First-principles data

* trigonal BiSiBO5 (P31): r²SCAN formation enthalpy -2.35 eV per atom
* trigonal ThS2 (thorium disulphide) (P-3m1): r²SCAN+D4 atomic volume 30.2 Å^3/atom [measured: ThS2 (Pnma): volume = 22.25 Å³/atom (diffraction)]
* hexagonal Li3Ga2N3 (P63mc): derived from HSE06, and from the study of doping limits (r²SCAN, against HSE06's band edges) doping-limit window width 0.69 eV
* (112)-oriented tetragonal Sr11As6O2 surface (P-4m2): r²SCAN (remark: may be polar) surface energy per unit area 0.68 J/m2
* orthorhombic Hf2Ta2O9 (Ima2), start: r²SCAN: G0W0 from r²SCAN lowest direct r2SCAN+G0W0 bandgap 4.47 eV, energy difference between the lowest direct and fundamental quasiparticle gaps (G₀W₀, r²SCAN starting point) 0.00 eV
* Rh3Cu (P4/nmm), (001) surface, sites: 2: RPA, on RPBE's structures CO adsorption energy E_ads calculated within the random-phase approximation (RPA) -0.75 eV
* Ca2Tl2In2N (P-3m1): r²SCAN calculated E_g 0.00 eV
* (210)-oriented orthorhombic ZrRuTe surface (Pnma): r²SCAN work function Φ 3.85 eV
* rhombohedral BaSc6In7Te14 (R-3): r²SCAN+rVV10 formation enthalpy -1.00 eV per atom
* orthorhombic La2BeB7 (Pnma): r²SCAN+rVV10 calculated E_g 0.00 eV
* hexagonal Mn3Fe2Si3 (P63/mcm): r²SCAN atomic volume 12.2 Å^3/atom
* (01-13)-oriented trigonal CsSc2S3 surface (P-3m1): LDA surface energy per unit area 0.61 J/m2
* monoclinic Ag2Nb3O7F3 (Cc): r²SCAN+rVV10 D_calc 5.52 g/cm³, cohesive energy of the solid 5.77 eV per atom
* monoclinic GeO(SeO4) (C2/c): HSE calculated E_g 4.02 eV
* Li3Ti8N12 (Cmmm), interstitial H: r²SCAN interstitial hydrogen binding energy 1.62 eV, relaxation volume of one H interstitial 2.0 Å³, Δμ_tot of the cell upon incorporation of a single H atom 0.00 μB
* Heusler ScPt2Al: r²SCAN with the RPA's correction average E_f of a set of vacancies after RPA correction 0.84 eV
* rhombohedral Ta3Au2C2 (R-3m): r²SCAN bulk elastic modulus 220 GPa
* tetragonal FeCoPt2 (I4/mmm): r²SCAN shear modulus 95 GPa, tensile modulus 250 GPa
* tetragonal Mg2ZnBeTe4 (I-4): HSE net magnetic moment μ 0.00 Bohr magnetons per atom
* Zn2Ga2S5 (C2): HSE calculated smallest valence-to-conduction band separation at the same k-point 3.34 eV
* Be4WN4 (P3m1): r²SCAN atomic volume 7.7 Å^3/atom
* (100)-oriented monoclinic Ca2Zr3O8 surface (C2/m): r²SCAN surface energy per unit area 0.80 J/m2
* tetragonal Zn4Po3Se (I-42m): HSE calculated E_g 0.80 eV
* rhombohedral CaPd3O7 (R-3): r²SCAN+rVV10 atomic volume 12.9 Å^3/atom